At the HSE06 fit to orders level, Ni$_2$Ge$_3$O$_8$ (space group Cmce) (transition: Néel) shows a paramagnetic Curie temperature θ$_p$ by energy-mapping analysis with HSE06 of -7 K.
According to HSE06 fit to orders, SnMnBaS$_4$ (space group Fdd2) (transition: Néel) has a paramagnetic Curie temperature θ$_p$ by energy-mapping analysis with HSE06 of -30 K.
At the HSE06 fit to orders level, CuGdO$_2$ (space group R$\bar{3}$m) (transition: Néel) shows a paramagnetic Curie temperature θ$_p$ by energy-mapping analysis with HSE06 of -16 K.
In experiments on PbCrO(BO3) (Pnma), the Curie-Weiss temperature is -45 K. According to HSE06 fit to orders, PbCrO(BO3) (space group Pnma) (transition: Néel) (remark: from a doubtful fit) has a paramagnetic Curie temperature θ$_p$ by energy-mapping analysis with HSE06 of -9 K.
In experiments on MnF4 (amorphous), the Curie-Weiss temperature is -10 K (90 to 295 K, magnetic susceptibility). At the HSE06 fit to orders level, manganese tetrafluoride (space group I4$_1$/a) (transition: either) shows a paramagnetic Curie temperature θ$_p$ by energy-mapping analysis with HSE06 of 11 K.
According to HSE06 fit to orders, V$_2$ScO$_6$ (space group Cm) (transition: Curie) has a paramagnetic Curie temperature θ$_p$ by energy-mapping analysis with HSE06 of -5 K.
At the HSE06 fit to orders level, MgNi4O8 (space group R-3m) (transition: Néel) shows a paramagnetic Curie temperature θ$_p$ by energy-mapping analysis with HSE06 of -25 K.
As measured, Co2SiO4 (orthorhombic, Pnma) has a Curie-Weiss temperature of -65 K. According to HSE06 fit to orders, cobalt(II) orthosilicate (space group Fd$\bar{3}$m) (transition: Curie) has a paramagnetic Curie temperature θ$_p$ by energy-mapping analysis with HSE06 of 79 K.
At the HSE06 fit to orders level, V$_2$SrO$_5$ (space group Pmmn) (transition: Néel) shows a paramagnetic Curie temperature θ$_p$ by energy-mapping analysis with HSE06 of -48 K.
According to HSE06 fit to orders, RhFeZnO$_4$ (space group Imma) (transition: Néel) has a paramagnetic Curie temperature θ$_p$ by energy-mapping analysis with HSE06 of 37 K.
At the HSE06 fit to orders level, π-gadolinium borate (space group C2/c) (transition: Néel) shows a paramagnetic Curie temperature θ$_p$ by energy-mapping analysis with HSE06 of -5 K.